We ran hybrid DFT (HSE06) on an Ag atom occupying a Hg lattice site (AgHg) (site 3 of 3) in Hg3CdMgS5 [Imm2] (16.7% Ag) and found that its computed widest gap near the Fermi level is 1.199 eV and its computed gap between filled and empty levels is 0.000 eV.

When a La atom occupying a Sr lattice site (LaSr) in cubic strontium titanium trioxide (25% La) is calculated with B3LYP, the computed widest gap near the Fermi level is 3.380 eV and the computed gap between filled and empty levels is 0.000 eV. As measured, undoped SrTiO3 (perovskite, Pm-3m) has a band gap of 3.3 eV.

We ran r²SCAN+D3(BJ)-ATM on a neutral vacancy on the Al sublattice (VAl) in AlInSc2O6 [R3] (40-atom cell) and found that its computed widest gap near the Fermi level is 3.852 eV and its computed gap between filled and empty levels is 0.399 eV.

We ran DFT (PBE) on Hg substituting for In in In2GeSiO7 [Cm] (1 in 8) and found that its computed widest gap near the Fermi level is 1.759 eV and its computed gap between filled and empty levels is 0.134 eV.

We ran DFT (PBE) on an O atom occupying a N lattice site (ON) in trigermanium tetranitride [I-43d] (1 in 16) and found that its computed widest gap near the Fermi level is 0.984 eV and its computed gap between filled and empty levels is 0.000 eV.

When a neutral O vacancy in corundum-type In2O3 [R-3c] (40-atom cell) is calculated with DFT (r2SCAN), the computed widest gap near the Fermi level is 1.385 eV and the computed gap between filled and empty levels is 1.385 eV. In the lab, undoped In2O3 (rhombohedral (corundum-type), from the matched diffraction card and hexagonal indexing, R-3c) shows an optical gap of 3.08 eV (powder, UV-visible absorption).

We ran hybrid DFT (HSE06) on lithium indate [P4/nmm] (under +1.5% of biaxial strain in the (001) plane (on the ordered crystal's own axes)) and found that its computed widest gap near the Fermi level is 2.627 eV and its computed gap between filled and empty levels is 2.627 eV. In experiments on unstrained LiInO2 (tetragonal, I41/amd), the band gap is 4.0 eV (powder, UV-vis diffuse reflectance).

We ran PBE0 on a neutral P antisite on the As site (PAs) (site 1 of 2) in Al5P2As3 [Imm2] (30-atom cell) and found that its computed widest gap near the Fermi level is 2.802 eV and its computed gap between filled and empty levels is 2.802 eV.

When a neutral Ge interstitial in hexagonal Ge2Bi2Te5 [P-3m1] (36-atom cell) is calculated with hybrid DFT (HSE06), the computed widest gap near the Fermi level is 0.730 eV and the computed gap between filled and empty levels is 0.000 eV.

When PtSn2S6 [P-3m1] is calculated with PBE+D3(BJ), the computed widest gap near the Fermi level is 0.621 eV and the computed gap between filled and empty levels is 0.621 eV.

When a Cl atom occupying a Se lattice site (ClSe) (next to 3 Cd and 1 Mn) in MnCdSe2 [Cm] (1 in 16) is calculated with DFT (PBEsol), the computed widest gap near the Fermi level is 0.745 eV and the computed gap between filled and empty levels is 0.000 eV.

When Na2BaS2 [P-3m1] is calculated with DFT (PBEsol), the computed widest gap near the Fermi level is 2.955 eV and the computed gap between filled and empty levels is 2.955 eV.